Simulation summary

Na$_2$MoO$_4$ (Fd-3m, No. 227) by DFT (LDA) (remark: of the electrons alone, at long wavelengths) -> refractive index 1.74, birefringence 0.000; vs measured: refractive index 1.714 (powder, at 589 nm, grain immersion)
PbBiO$_2$Cl (Cmcm, No. 63), on the r2SCAN structure by r2SCAN with independent particles and HSE06's gap, where absorption reaches 1 per μm -> theoretical optical gap 3.21 eV; vs measured: optical gap 2.45 eV (at an unstated temperature, by diffuse reflectance, on a powder)
rock-salt BaO (Fm-3m) by vdW-DF2 -> volume 22.8 Å³/atom
Ni$_2$B (I4/mcm, No. 140) by HSEsol -> volume 8.3 Å³/atom; vs measured: volume 8.82 Å³/atom (diffraction)
B2 CoAl (Pm-3m, No. 221) by r2SCAN-L -> lattice constant a 2.829 Å; vs measured: a = 2.854 Å (β)
calcite-type FeBO$_3$ (R-3c, No. 167) by vdW-DF2 -> volume 9.6 Å³/atom; vs measured: volume 8.95 Å³/atom (diffraction)
srebrodolskite (Ca$_2$Fe$_2$O$_5$) by HSEsol -> lattice constant a 5.388 Å, lattice constant b 14.546 Å, lattice constant c 5.539 Å; vs measured: a = 5.426, c = 5.597 Å (powder, 295 K, X-ray Rietveld refinement, on the paper's own axes)
PtS (P42/mmc) by PET-OMATPES (a learned potential that was trained on r2SCAN), at its own relaxed structure and not DFT's -> formation energy -0.54 eV/atom; vs measured: formation enthalpy -20.18 kcal/mol (298 K)